Computed values

compound & space group & case & method & remark & result & observed \\
\hline
layered hexagonal MgMoN2 & - & +3% (0001) biaxial strain & GGA-PBEsol & - & a-axis lattice constant 2.984 Å; c-axis length 10.41 Å; calculated density 6.138 g/cc; mean nearest-neighbour (NN) spacing 2.148 Å; shortest bond length from N to its first coordination sphere 2.137 Å; maximum first-shell bond length around nitrogen 2.180 Å & unstrained MgMoN2 (P63/mmc): a = 2.924 Å (powder XRD) \\
CaZn3Al4 & P4/mmm, #123 & - & HSE & - & formation enthalpy -0.14 eV atom⁻¹ & - \\
TiAu5 & Cmmm, #65 & under 10 GPa pressure & CHGNet 0.3.0 (machine-learned potential) & - & mean atomic volume 16.6 Å³/atom & - \\
scheelite ScVO4 & - & +1.5% (001) biaxial strain & evGW0@r2SCAN & - & calculated E_gap 4.53 eV & unstrained ScVO4 (I41/amd): optical gap = 3.49 eV (77 K, lowest band of the luminescence excitation spectrum) \\
Au2CrInO4 & C2/m, #12 & - & r²SCAN & not the ground state & mean atomic volume 13.3 Å³/atom & - \\
LiCuGa2O4 & P-6m2, #187 & - & GGA-PBEsol & - & min. optical phonon freq. at Γ (imag. as negative) -207.8 1/cm & - \\
RhGeO4 & Cmmm & +1% uniaxial strain along [010] & GGA-PBEsol & - & calculated E_gap 0.00 eV & - \\
ZrPt2Ga & P6_3/mmc, #194 & - & HSEsol & - & density of electronic states g(E) within roughly 0.2 eV on either side of the Fermi level 0.366 states/eV per atom & - \\
AlBNP & P3m1, #156 & -2% uniaxial deformation along [1-100] & DD-PBE0 & - & calculated E_gap 1.86 eV & - \\
Cs2NaLiMn2Te4 & C222, #21 & - & LC-ωPBE & not the ground state & calculated E_gap 6.71 eV & - \\
ZrIr2Li & P4/mmm, #123 & - & GGA-PBEsol & - & bulk modulus B 188 GPa & - \\
La3CoSn & Pm-3m & -1.6% biaxial strain in the (111) plane & r²SCAN & - & min. optical phonon freq. at Γ (imag. as negative) 60.58 1/cm & - \\
ScZn3GaO6 & R3m, #160 & - & r²SCAN & without LO-TO splitting & highest Γ-point phonon frequency 655 1/cm & - \\
Mg2ZnO3 & Immm, #71 & +1.6% uniaxial deformation along [001] & HSE & - & calculated lowest direct bandgap 5.184 eV & - \\
ordered Ga0.2Al0.8As & Cm, #8 & - & HISS & - & mean atomic volume 22.6 Å³/atom & - \\
CdSiN2 & I-42d, #122 & under 15 GPa pressure & vdW-DF & - & calculated E_gap 2.12 eV & - \\
RbKSc2S4 & P-6m2, #187 & - & WC & - & mean atomic volume 22.8 Å³/atom & - \\
zinc-blende ZnSe & F-43m, #216 & - & SOGGA & - & mean atomic volume 22.2 Å³/atom & volume = 22.76 Å³/atom (diffraction) \\
MgLaCu2Ge2 & P-3m1, #164 & - & SevenNet-l3i5 (machine-learned potential) & without LO-TO splitting & highest Γ-point phonon frequency 253 1/cm & - \\
IrSnSe4 & C2/m, #12 & +0.8% (100) biaxial strain & r2SCAN+D3(BJ) & - & min. optical phonon freq. at Γ (imag. as negative) 65.34 1/cm & - \\
RbMg4Sb3 & P4/mmm & - & LC-ωPBE+SOC & - & calculated E_gap 4.98 eV & - \\
Hg2Zn3Se4Te & R3m, #160 & under 4 GPa pressure & r2SCAN+D3(BJ) & - & mean atomic volume 24.5 Å³/atom & - \\
Sr3Ag2Sn2P4 & P-3m1, #164 & - & HSE & - & density of electronic states g(E) within roughly 0.4 eV on either side of the Fermi level 0.194 states/eV per atom & - \\
laitakarite (Bi4Se2S) & - & under 1.5 GPa pressure & r2SCAN+D3(BJ) & without LO-TO splitting & highest Γ-point phonon frequency 221 1/cm & - \\
TiPtS2Se2 & P-3m1 & at 6 GPa & LDA & - & mean atomic volume 17.0 Å³/atom & - \\
Cu2MgSiS4 & I-42m & - & PET-OMAD-S (machine-learned potential) & - & elastic modulus C44 40.17 GPa; isotropic Poisson ratio (VRH) 0.343; longitudinal wave speed c_L in a polycrystal 5.817 km/s; polycrystalline transverse sound velocity 2.841 km/s; θ_D from elastic constants 360.9 K & - \\
LuSbI6 & C2, #5 & - & r2SCAN+D3(BJ) & without LO-TO splitting & highest Γ-point phonon frequency 161 1/cm & - \\
ZnO & P4_2/mmc, #131 & - & GGA-PBEsol & without LO-TO splitting & highest Γ-point phonon frequency 615 1/cm & ZnO (P63mc): highest zone-centre phonon = 552 cm⁻¹ (the silent B1 mode, at 10 K, by inelastic neutron scattering, on a single crystal) \\
CuAu-ordered CuAlSe2 & P-4m2, #115 & -1.6% uniaxial deformation along [110] & r2SCAN+D3(BJ) & - & min. optical phonon freq. at Γ (imag. as negative) 53.57 1/cm & - \\
TaNb2HfC4 & P3m1 & - & RPA@r2SCAN & - & formation enthalpy -0.20 eV atom⁻¹ & - \\
Zr3Sn & Cmcm, #63 & - & r²SCAN & - & calculated density 7.309 g/cc; mean nearest-neighbour (NN) spacing 3.033 Å; a-axis lattice constant 6.114 Å; length of lattice vector b 11.31 Å; c-axis length 5.155 Å; mean distance between the zirconium site and the 12 closest atoms 3.167 Å & - \\
Ba2PtH4 & I4/mmm, #139 & - & BLYP+D3(BJ)-ATM & - & bulk modulus B 38 GPa & - \\